Computed values

PBE+rVV10L gives FeCo₃Ni₃Ge (space group No. 99) a magnetic moment of 0.95 μB/atom.

DFT-PBEsol predicts that TaPtAl₂ (space group No. 26) (uniaxial strain ε = -2% along [001]) has a DOS within ~0.2 eV of E_F of 0.496 states/eV per atom, an elastic strain energy of 2.575 meV per atom and a uniaxial stress σ (positive in tension) of -2.721 GPa.

PET-MAD-S 1.6+D3(BJ) (machine-learned potential) gives Ti3Pt3Ge2Si (space group C2221) a bulk modulus of 169 GPa.

PBE+U predicts that Dy₂Gd₂B₅ (space group No. 55) has a ΔE_f of -0.16 eV atom⁻¹.

DFT-PBEsol predicts that WTiO₄ (space group No. 65) (under 7.5 GPa pressure) has an a-axis lattice constant of 6.576 angstrom, a b lattice parameter of 6.792 angstrom, a c of 2.814 angstrom, a mass per unit volume of 7.814 g/cc, a mean nearest-neighbour distance of 1.950 angstrom and a minimum distance from Ti to its nearest neighbors of 1.948 angstrom.

DFT-PBEsol predicts that PtCuAl₄ (space group No. 65) (under 6 GPa pressure) has a DOS within ~0.2 eV of E_F of 0.324 states/eV per atom.

MACE-MPA-0 (machine-learned potential) gives Y₂ZrO₅ (space group No. 63) a G_VRH of 44.97 GPa, an E_Hill of 121.7 GPa, a Voigt-Reuss-Hill Poisson ratio ν_VRH of 0.353, a longitudinal sound velocity v_l (polycrystalline) of 6.634 km/s, a polycrystalline transverse sound velocity of 3.162 km/s and a Debye temperature Θ_D from the average sound velocity of 419.2 K.

LAK predicts that AgCuCo (space group No. 156) (remark: not the ground state) has a magnetic moment of 0.61 μB/atom.

PET-OMat-S (machine-learned potential) gives Zr4Co4BiSb3 (space group P-43m) a ΔE_f of -0.67 eV atom⁻¹.

DFT-PBE predicts that a two-dimensional crystal of ZrPb₃S₈ has an E_vac − E_CBM of 6.53 eV.

DFT-PBE gives Ni (space group Fm-3m) (no spin) an average volume per atom of 10.8 Å3/atom. In experiments on Ni (Fm-3m), the volume is 10.94 Å³/atom (diffraction).

DFT (LDA) predicts that HfSnO₄ (space group No. 65) (keeping the GeSnO₄ lattice) has a calculated electronic band gap of 3.33 eV.

PET-OMAD-S (machine-learned potential) gives SrHfO3 (space group P4mm) (at 10 GPa) an enthalpy relative to the R3m phase of 0.27 meV per atom.

MACE-MPA-0 (machine-learned potential) gives titanium(IV) oxide(B) (-1.2% (010) biaxial strain) an elastic strain energy of 2.895 meV per atom and an average in-plane stress (tensile positive) of -3.199 GPa.

rev-vdW-DF2 predicts that MoReSe₄ (space group No. 8) (uniaxial strain ε = -1.2% along [100]) has an average volume per atom of 20.2 Å3/atom.

DFT-r2SCAN gives Cd₅S₂SeTe₂ (space group No. 160) a m_e* of 0.10 mₑ.

r2SCAN+rVV10 gives ZrW2TaSi8 (space group C222) a DOS within ~0.4 eV of E_F of 0.282 states/eV per atom.

DFT (LDA) gives Ga2Al5 (space group C2/m) a mass per unit volume of 4.035 g/cc, a mean nearest-neighbour distance of 2.777 angstrom, an a-axis lattice constant of 9.487 angstrom, a b lattice parameter of 2.777 angstrom, a c of 8.639 angstrom and a lattice parameter β (conventional cell) of 97.18 deg.

MACE-MPA-0+D3(BJ) (machine-learned potential) predicts that LuGaO3 (space group P3m1) has an average volume per atom of 12.2 Å3/atom.

PW91 gives cubic boron monophosphide (+0.8% (001) biaxial strain) an average volume per atom of 11.9 Å3/atom. When unstrained BP (F-43m) is measured, the volume is 11.68 Å³/atom (diffraction).

DFT-r2SCAN gives α-elemental magnesium (under 3 GPa pressure) a volumetric change of -6.345 %.

DFT-PBEsol predicts that α-quartz silicon(IV) oxide (remark: without LO-TO splitting) has a highest phonon wavenumber at q = 0 (without LO–TO splitting) of 1140 cm-1. Measurements on it find a highest zone-centre phonon of 1157 cm⁻¹ (1.5 K, infrared reflectivity fit).

DFT-r2SCAN predicts that V₄S₇Se (space group No. 160) has a magnetic moment of 0.34 μB/atom.

PBE+D3(BJ) gives BiVC₂ (space group No. 156) a ΔE_f of 0.84 eV atom⁻¹.